DFT-HSE06 run on TlInI2 [Amm2] finished: computed band gap = 1.97 eV
r2SCAN+rVV10 run on Cs3SeS2 [P-62m] finished: magnetic moment = 0.00 μB/atom
DFT-r2SCAN run on VCoNi [Imm2], no spin finished: bulk modulus = 237 GPa
DFT-PBE run on LaRhPd2 [P4/mmm] finished: computed band gap = 0.00 eV
DFT-HSE06 run on Ba3P14 [P-3m1] finished: computed least direct gap = 1.76 eV
DFT-r2SCAN run on CaTi2O5 [C2/m] finished: magnetic moment = 0.00 μB/atom
r2SCAN+rVV10 run on Bi2MnO3F3 [Pc] finished: magnetic moment = 0.00 μB/atom
DFT-r2SCAN run on Na2SiB3 [R-3m] finished: computed band gap = 1.28 eV
HSEsol run on ordered K1.5Na0.5S [P42/mcm] finished: volume = 30.2 Å³/atom
DFT-r2SCAN run on InMo4O6 [P4/mbm] finished: magnetic moment = 0.00 μB/atom
r2SCAN linear response, Monte Carlo run on Ca2FeN2 [C2/m] finished: Néel temperature by linear response = 104 K
DFT-r2SCAN run on BaCdO2 [P63/mmc] finished: volume = 22.9 Å³/atom [observed: BaCdO2 (Pnma): volume 16.86 Å³/atom (diffraction)]